Simulation summary

PET-OMat-S (machine-learned potential) predicts that hexagonal SnGe (P-6m2) (remark: without LO-TO splitting) has a highest zone-center phonon of 236 cm-1.
DFT-PBEsol gives trigonal MgHg2Zn3S6 (P3m1) (at p = 2 GPa) (remark: without LO-TO splitting) a highest zone-center phonon of 396 cm-1.
SevenNet-0 (machine-learned potential) gives rhombohedral Al5P3AsSb (R3m) (remark: without LO-TO splitting) a highest zone-center phonon of 420 cm-1.
DFT-PBEsol gives HgZnSeS (Cc) (remark: without LO-TO splitting) a highest zone-center phonon of 308 cm-1.
DFT-PBEsol gives tetragonal Ti2NiAg (P4/mmm) (remark: without LO-TO splitting) a highest zone-center phonon of 231 cm-1.
BEEF-vdW gives trigonal Ir2Mg3 (P-3m1) (remark: without LO-TO splitting) a highest zone-center phonon of 325 cm-1.
r2SCAN+D3(BJ) gives orthorhombic K3LiO2 (Ibam) (remark: without LO-TO splitting) a highest zone-center phonon of 616 cm-1.
PET-OMat-S (machine-learned potential) gives cubic WRu2Zn (Fm-3m) (at p = 10 GPa) (remark: without LO-TO splitting) a highest zone-center phonon of 252 cm-1.
Experiment gives LiZnP (F-43m) a highest zone-centre phonon of 363 cm⁻¹ (Raman scattering). PET-OMat-S (machine-learned potential) predicts that hexagonal LiZnP (P63mc) (remark: without LO-TO splitting) has a highest zone-center phonon of 321 cm-1.
DFT-PBEsol predicts that monoclinic AgBSe2 (Cc) (at p = 2 GPa) (remark: without LO-TO splitting) has a highest zone-center phonon of 810 cm-1.
SevenNet-l3i5 (machine-learned potential) gives CrFeB2 (Amm2) (remark: without LO-TO splitting) a highest zone-center phonon of 772 cm-1.
r2SCAN+D3(BJ)-ATM predicts that hexagonal CaGaAsO (P63mc) (remark: without LO-TO splitting) has a highest zone-center phonon of 647 cm-1.